Calculated properties

* CsRbK<sub>2</sub>Au<sub>2</sub>Sb<sub>2</sub> (Pm): TPSS calculated band-gap energy 1.14 eV
* Al<sub>4</sub>PAsSb<sub>2</sub> (Pmm2): DFT-HSE06 calculated band-gap energy 1.59 eV
* Zn<sub>3</sub>In<sub>2</sub>Se<sub>6</sub> (R3): DD-RSH-CAM calculated band-gap energy 2.04 eV
* BiSb3S6 (Pm): rVV10 calculated band-gap energy 0.43 eV
* GeBiTe<sub>3</sub> (R-3): DD-r²SCANH calculated band-gap energy 0.89 eV
* TiAu<sub>3</sub> (I4/mmm): DFT-HSE06 calculated band-gap energy 0.00 eV
* GaAlO<sub>3</sub> (R3m), at p = 2 GPa: rev-vdW-DF2 calculated band-gap energy 2.71 eV; vs experiment: GaAlO3 (alloy, R-3c): band gap 6.45 eV (film, XPS energy-loss onset)
* B<sub>3</sub>As<sub>2</sub>Sb (Imm2), under biaxial strain of -1.2% in the (010) plane: DFT-PBEsol calculated band-gap energy 0.57 eV
* Cs2AlCl5 (No. 107): HLE16 calculated band-gap energy 5.71 eV
* BaCaO2 (P4/mmm): DSH calculated band-gap energy 4.90 eV
* InGaAl4P6 (P3m1), -1% biaxial strain in the (0001) plane: DFT (LDA) calculated band-gap energy 0.94 eV
* Sb<sub>4</sub>O<sub>2</sub>S<sub>2</sub>TeSe (Cm), ε_[010] = +2%, uniaxial: HSE06+D3(BJ) calculated band-gap energy 1.39 eV
* GePdNi<sub>2</sub>Si<sub>2</sub> (P4mm): rMS-RPBEl calculated band-gap energy 0.00 eV
* LaVO<sub>4</sub> (I4<sub>1</sub>/a), relaxed from I41/a: DFT-r2SCAN calculated band-gap energy 3.46 eV; vs experiment: LaVO4 (P21/c): optical gap 3.4 eV (roughly, from a Tauc plot that assumes an indirect gap, at room temperature, by diffuse reflectance, on a polycrystal)
* orthorhombic SiS<sub>2</sub>, strained +1.8% in shear between [100] and [010]: DSH (remark: doubtful: differences from other cells or methods may come from unequal k-meshes, smearings or other settings) calculated band-gap energy 4.74 eV
* Sc<sub>2</sub>GeTe<sub>4</sub> (C2/m): DFT-HSE06 calculated band-gap energy 0.71 eV